rhombohedral ordered InGa0.5Al0.5Se3 (R3) | PBE+D3 | atomic volume: 24 Å³ per atom
tetragonal ordered BaZr0.5Ti0.5O3 (P4/mmm) | PBEsol | calculated band gap: 2.1 eV [measured: BaZr0.5Ti0.5O3 (alloy, Pm-3m): band gap = 3.3 eV (diffuse reflectance)]
tetragonal tantalum vanadium sulfide Ta3VS10 (P4mm) | revPBE | total magnetic moment per atom: 0.1 Bohr magnetons per atom
Au4PbSiP2Bi2 (Amm2), on the lattice of Au4PbSiP2Sb2 | LDA | DOS within ~0.2 eV of E_F: 0.357 states/eV per atom
K10N3I (P-6m2), +1.2% uniaxial strain along [0001] | PBEsol | mean ε_trans: -0.173 %
orthorhombic Au-Bi compound Au3Bi (Pmmn) | PET-MAD-S 1.6 (machine-learned potential) (remark: doubtful: it relaxed to a cell whose proportions differ from the given one's by over 8%) | ΔH_f: 0.0 eV per atom
InGaAlP3 (P3m1), +1% biaxial strain in the (0001) plane | r2SCAN | strain energy E_s: 2.397 meV/atom | direction-averaged in-plane stress σ_ip (positive for tension): 1.708 GPa
trigonal Y2Ge2Te5 (P-3m1), P-3m1-ordered, unlike-pair fraction 43% | r2SCAN+rVV10 (remark: doubtful: it includes the strain energy of another functional's geometry) | configurational energy relative to the ordered P-3m1 structure containing 29% unlike pairs: 17.67 meV/atom
BaTiV2O8 (I-4m2), at 6 GPa | HSE06 | calculated E_g (direct): 3.072 eV
tetragonal sodium bismuth titanate (NaBiTi2O6) (P4/mmm) | PBE+U (remark: doubtful) | directionally averaged hole effective mass (harmonic mean): 1.496 m_0
rhombohedral zirconium nitride Zr3N2 (R-3c), strained +2.4% in shear between [0001] and [1-100] | PBE | mean distance to the closest neighbouring atom: 2.258 angstrom | shortest Zr–neighbor distance in the first coordination shell: 2.251 angstrom | maximum distance from Zr to its first-shell neighbors: 2.331 angstrom
orthorhombic ordered Sn0.5Si1.5GeC (Cmm2), pressure: 5 GPa | r2SCAN | a: 6.243 angstrom | lattice parameter b: 7.636 angstrom | c: 5.239 angstrom | ρ_calc: 4.950 g/cm3 | mean distance to the closest neighbouring atom: 2.055 angstrom | shortest Si–neighbor distance in the first coordination shell: 1.881 angstrom